DFT results

With r²SCAN, we obtain for tetragonal Zr6Os4Tl3 (I4/mmm) a mean atomic volume of 20 A^3/atom.
With r2SCANh, we obtain for hexagonal NdAl3C3 (P6_3/mmc) a mean atomic volume of 13 A^3/atom.
With r2SCAN+rVV10, we obtain for tetragonal SrYS2 (P4/nmm) a mean atomic volume of 24 A^3/atom.
With r²SCAN, we obtain for tetragonal BaLaAlTiO6 (P4mm) a mean atomic volume of 12 A^3/atom.
Calculations on orthorhombic BiCuS (Pnma) with r²SCAN yield a mean atomic volume of 24 A^3/atom.
Calculations on Sm2MnScO6 (P21/c) with r2SCAN+U yield a mean atomic volume of 12 A^3/atom.
In experiments on BaTe (Fm-3m), the volume is 42.62 Å³/atom (diffraction). With HSE06, we obtain for rock-salt BaTe (Fm-3m) a mean atomic volume of 44 A^3/atom.
With r²SCAN, we obtain for V8MnAl (P4/m) a mean atomic volume of 14 A^3/atom.
Calculations on monoclinic Mg2NiS2O6F8 (C2/m) with r2SCAN+rVV10 yield a mean atomic volume of 12 A^3/atom.
With r²SCAN, we obtain for orthorhombic FeNi2 (Cmcm) a mean atomic volume of 11 A^3/atom.
Calculations on monoclinic ordered CaSn0.5Ge0.5S2 (Cm) with r²SCAN yield a mean atomic volume of 24 A^3/atom.
Calculations on TbCuSi (P63/mmc) with r²SCAN yield a mean atomic volume of 19 A^3/atom.